DFT results

crystal & space group & system & method & remark & result & experiment \\
\hline
hexagonal Hf4GeC2Bi & P-6m2 & neutral N at an interstitial site, pure-element reservoirs, 32-atom supercell & HSE06 hybrid DFT & doubtful: it includes the strain energy of another functional's geometry & formation enthalpy -0.52 eV & - \\
orthorhombic Sc2ZnAl3 & Pmm2 & neutral Zn monovacancy, pure-element reservoirs, 36-atom supercell & DFT-LDA & doubtful: it includes the strain energy of another functional's geometry & formation enthalpy 1.81 eV & - \\
InAl5As6 & C2 & (100) surface, 12.2 Å film & r2SCAN+D4 & - & IP 5.56 eV & - \\
Zn25Fe2Se27 & I-4m2 & middle pair & r2SCAN+rVV10 & - & net spin magnetic moment per cell 8 μB; largest single-site spin moment (m_max) 3.437 μB & - \\
cubic CsBaIrH6 (110) surface & F-43m & 8.8 Å slab & DFT (PBEsol) & - & CBM depth below vacuum 1.75 eV & - \\
rhombohedral Y4PdAg2Ga & R-3m & Cd atom occupying a Ga lattice site, 1 of 4 replaced & N12 & doubtful: it includes the strain energy of another functional's geometry & energy of substitution 0.76 eV & - \\
monoclinic Ni5As & C2/m & Zn atom occupying an As lattice site, 1 of 6 replaced & r2SCAN meta-GGA & - & energy of substitution 0.05 eV & - \\
Pt2Al3 & P-3m1 & - & PET-OMat-S (machine-learned potential) & - & formation enthalpy -1.00 eV/atom & formation enthalpy = -475 kJ/mol (quoted from the de Boer and Pretorius compilations) \\
tetragonal YFe2BSi (100) surface & I4mm & 7.4 Å slab & DFT (PBEsol) & - & net magnetic moment μ 0.47 μ_B/atom & - \\
CaSn2Te3 & - & slab cut parallel to the (001) plane, ~13 Å slab cut parallel to {110} of the cubic parent structure, with S occupying the outermost Te sites & DFT (PBEsol) & - & avg. NN distance rNN 2.883 Å; thickness between the outermost atoms 10.58 Å; separation between a replacement atom and the closest atom in the rest of the thin film 2.653 Å & - \\
vacancy-ordered double perovskite caesium zirconium chloride (110) surface & - & 14.6 Å slab & HSEsol & - & CBM depth below vacuum 3.16 eV & - \\
tetragonal Cu2ZnAlSe4 & I-42m & Pb atom occupying an Al lattice site, 1 of 4 replaced & SCAN+rVV10 & doubtful: it includes the strain energy of another functional's geometry & energy of substitution 1.94 eV & - \\
monoclinic TiMoS2Se2 & Pm & neutral Ti-on-Mo antisite defect (next to 5 S and 1 Se), 24-atom host supercell & HSE06 hybrid DFT & doubtful: the average over energy may be far from the value at the Fermi level itself, and can even change the other way & DOS near EF (about ±0.4 eV) 0.175 states/eV per atom & - \\
monoclinic PdNi7Ge4 & Pm & Cu atom occupying a Ni lattice site (site 2 of 7), 1 of 14 replaced & r2SCAN meta-GGA & - & a-axis lattice constant 5.172 Å; b lattice parameter 3.825 Å; c lattice constant 7.353 Å; doped-site bond distance d_avg, averaged over the 13 nearest neighbours 2.612 Å; change in average atomic volume 0.755 % & - \\
HfTiMoNi & P4mm & - & vdW-DF-C09 & without LO-TO splitting & maximum zone-center phonon frequency (no LO-TO splitting) 278 cm⁻¹ & - \\
Ca2AgAuAs2 & - & (11-20) film, about 9 Å thick, with Hg for the outermost Ag & r2SCAN meta-GGA & - & WF 4.39 eV & - \\